Computed values

1. ordered Ba0.25Ca0.75MgBiH (I4mm): PBEsol (remark: without LO-TO splitting) highest optical phonon frequency at Γ 885 cm⁻¹
2. Co3NbB2 (P6/mmm): PET-OMat-S (machine-learned potential) (remark: without LO-TO splitting) highest optical phonon frequency at Γ 722 cm⁻¹
3. CS2 (Cmce): rVV10 (remark: without LO-TO splitting) highest optical phonon frequency at Γ 1508 cm⁻¹ [observed: highest zone-centre phonon = 1530 cm⁻¹ (ATR infrared)]
4. Al3Ni2Nb (P4/mmm): PET-OMat-S (machine-learned potential) (remark: without LO-TO splitting) highest optical phonon frequency at Γ 346 cm⁻¹